Calculated properties

[PET-OMat-S (machine-learned potential)] CdAu5 [F-43m]: average volume per atom = 20 Å³/atom
[DFT-PBEsol] AuCs [No. 221], -1% isotropic strain within the (001) plane: average volume per atom = 35 Å³/atom [expt.: unstrained AuCs (Pm-3m): volume 38.71 Å³/atom (diffraction)]
[SevenNet-l3i5 (machine-learned potential)] RbO₃Cl [No. 160] (remark: doubtful: it relaxed to a cell whose proportions differ from the given one's by over 8%): average volume per atom = 19 Å³/atom [expt.: volume 17.51 Å³/atom (diffraction)]
[PET-OMAD-S (machine-learned potential)] hcp Lu: average volume per atom = 27 Å³/atom [expt.: volume 29.69 Å³/atom (diffraction)]
[PET-MAD-S 1.6 (machine-learned potential)] AlAs: average volume per atom = 23 Å³/atom [expt.: volume 22.67 Å³/atom (diffraction)]
[PET-OMAD-S (machine-learned potential)] ordered GaP₀.₅Sb₀.₅ [No. 115]: average volume per atom = 24 Å³/atom
[DFT-r2SCAN] TaSiAs [No. 129]: average volume per atom = 16 Å³/atom [expt.: volume 16.03 Å³/atom (diffraction)]
[DFT-r2SCAN] fluorite-type Al₂Pt [No. 225]: average volume per atom = 17 Å³/atom [expt.: volume 17.20 Å³/atom (diffraction)]